DFT results

[LDA] O2 Sn1 Zn1 (No. 99): V/N = 16.1 A^3/atom
[SevenNet-0 (machine-learned potential)] Hf1 N2 V1 (No. 123): wavenumber of the lowest-lying optical phonon at the Brillouin zone centre (negative if imaginary) = -213.6 cm^-1
[PET-OMat-S (machine-learned potential)] Pd2Ni2GeSi3 (Pm): ΔE_f = -0.42 eV/atom
[LDA+SOC] half-Heusler NbRuSb (No. 216): incompressibility = 194 GPa
[r2SCAN] Hg1 S1 Se1 Zn1 (No. 25): wavenumber of the lowest-lying optical phonon at the Brillouin zone centre (negative if imaginary) = 34.80 cm^-1
[HSE06@PBE] In6 S1 Se5 (No. 8): calculated E_g = 0.97 eV
[WC] Li1 Na1 Nb2 O6 (No. 146), uniaxial [0001] strain of +3%: hole effective mass (harmonic mean over directions) = 2.846 m0
[MACE-MPA-0+D3(BJ) (machine-learned potential)] Ga3 Lu1 O6 (No. 146) (remark: without LO-TO splitting): highest phonon wavenumber at q = 0 (without LO–TO splitting) = 649 cm^-1
[r2SCAN+D3(BJ)] HfZrTa2Se8 (P2/m), +4.5% biaxial strain in the (001) plane: lattice parameter along the a axis = 6.563 Å, b lattice parameter = 3.767 Å, length of lattice vector c = 12.18 Å, density = 6.967 g cm⁻³, mean nearest-neighbour (NN) spacing = 2.641 Å, minimum first-shell distance around Zr = 2.707 Å
[PBE+D3(BJ)] ReSSe (P63mc), at 3 GPa (remark: doubtful: the k-mesh, or the interpolation on it, may be too coarse): D(E) averaged from about 0.2 eV below to about 0.2 eV above E_F = 0.685 states/eV per atom
[SevenNet-l3i5 (machine-learned potential)] Co1 Fe5 Mn1 (No. 8), +1.5% (100) biaxial strain, out-of-plane dimension fixed: energy difference ΔE with respect to the unstrained lattice = 6.202 meV/atom, average of the two in-plane principal stresses (tension taken as positive) = 5.681 GPa
[HSE06] As1 Ga6 (No. 166): calculated E_g = 0.00 eV
[PBE+D3(BJ)] Mo1 Se3 Te1 W1 (No. 156), (0001)-plane biaxial strain: -1.2%: CBM effective mass = 0.51 m0
[PBE] Co1 Mn3 Ni4 (No. 65), (001)-plane biaxial strain: +1.6% (remark: doubtful): magnetic moment per atom = 1.84 μB per atom
[PBEsol] Ga5P2As3 (R3m), +0.75% uniaxial strain along [11-20]: average transverse strain = -0.172 %
[LDA] Ag2 B1 K1 N2 (No. 139): elastic stiffness coefficient c44 = 2.11 GPa
[vdW-DF-cx] Al2 As3 Ga2 Sb1 (No. 6) (remark: doubtful): hole effective mass (harmonic mean over directions) = 0.302 m0
[PBEsol] Ca1 Sr3 (No. 221): V/N = 49.2 A^3/atom
[r2SCAN] Al3 N4 Ti1 (No. 215): magnetic moment per atom = 0.10 μB per atom
[PBEsol+SOC] Nb1 S4 Sn1 (No. 187): D(E) averaged from about 0.2 eV below to about 0.2 eV above E_F = 0.579 states/eV per atom
[MACE-MPA-0 (machine-learned potential)] As2 Ga2 In1 Sb1 (No. 156), (0001)-plane biaxial strain: +1.5%: energy difference ΔE with respect to the unstrained lattice = 4.011 meV/atom, average of the two in-plane principal stresses (tension taken as positive) = 1.513 GPa
[PBEsol] AgZn (P4/mmm), started as Cmmm: V/N = 15.2 A^3/atom [experimental value: AgZn (Pm-3m): volume 15.72 Å³/atom (diffraction)]
[HSE06] InAlAsSb (Pmm2), +3.6% uniaxial strain along [001]: calculated lowest direct bandgap = 0.573 eV
[PBE] chalcostibite CuSbS2: first-shell S bond distance (max.) = 2.616 Å
[PBE] NaSbTe2 (R-3m): calculated E_g = 0.73 eV [experimental value: NaSbTe2 (alloy, Fm-3m): band gap 0.47 eV]
[r2SCAN] CrCl3, sheet: VBM depth below vacuum = 7.45 eV
[LDA] Ge2 Mn1 Ni2 (No. 63) (remark: doubtful): V/N = 12.7 A^3/atom
[SevenNet-l3i5 (machine-learned potential)] Mo1 N2 Ti1 (No. 156): arithmetic mean of the Voigt and Reuss shear moduli = 39.25 GPa, VRH-averaged elastic modulus E = 111.5 GPa, elastic stiffness coefficient c11 = 269.2 GPa, elastic stiffness coefficient c12 = 176.7 GPa, elastic stiffness coefficient c13 = 225.2 GPa, elastic stiffness coefficient c33 = 436.2 GPa
[HSE06@PBE] Bi2 Te3 (No. 62): calculated E_g = 0.68 eV [experimental value: Bi2 Te3 (rhombohedral tetradymite, R-3m): band gap 0.17 eV]
[PBE] Ca1 Ga1 O4 Y1 (No. 107): CBM effective mass = 0.63 m0
[MACE-MPA-0 (machine-learned potential)] Mo2 Ni1 (No. 164): wavenumber of the lowest-lying optical phonon at the Brillouin zone centre (negative if imaginary) = 20.41 cm^-1
[PBEsol] Cr1 Mo1 O6 (No. 38), (001)-plane biaxial strain: +1.2%: CBM effective mass = 0.89 m0